First-principles data

With optB88-vdW, we obtain for AgSbHf2O6 in R3 (remark: doubtful: it relaxed to a cell whose proportions differ from the given one's by over 8%) a mean electron mass of 0.75 m_e. Calculations on wurtzite BP in P63mc (-0.5% biaxial strain in the (0001) plane) with DFT (LDA) yield a mean electron mass of 0.33 m_e. Experimentally, unstrained BP (zincblende, F-43m) has an electron mass of 0.67 m_e (300 K). With DFT (LDA), we obtain for Cd3Ga2O8Sn in Cm a mean electron mass of 0.16 m_e. Calculations on ClHgI in P-4m2 with PBE+D3(BJ) yield a mean electron mass of 0.19 m_e. With DFT-r2SCAN, we obtain for a sheet of SbI3 a mean electron mass of 0.47 m_e. With DFT-r2SCAN, we obtain for CdIn2Se4 in P-42m (+0.5% biaxial strain in the (001) plane) a mean electron mass of 0.15 m_e. Measurements on unstrained CdIn2Se4 (α, P-42m) find an electron mass of 0.15 m_e (300 K, thermoelectric power). Calculations on CCsNS in Pnma (+0.5% equibiaxial strain in (001)) with DFT-r2SCAN yield a mean electron mass of 0.86 m_e. Calculations on InN3ScY in Imm2 with r²SCAN+rVV10 yield a mean electron mass of 0.42 m_e. With DFT-PBEsol, we obtain for Cd5MgS5Se in P31m a mean electron mass of 0.14 m_e. With DFT-PBEsol, we obtain for HfO4Ti in P21 (-1% [100] uniaxial strain) a mean electron mass of 1.91 m_e. With DFT-PBEsol, we obtain for cubic SrTiO3 in Pm-3m (+2% uniaxial strain along [110], other dimensions held) a mean electron mass of 0.55 m_e. Measurements on SrTiO3 (Pm-3m) find an electron mass of 1.5 mₑ (a cyclotron mass, at a low temperature, by quantum oscillations, on electron-doped single crystals). With DFT-PBE, we obtain for AlAsIn2P2 in P3m1 (+3% equibiaxial strain in (0001)) a mean electron mass of 0.05 m_e.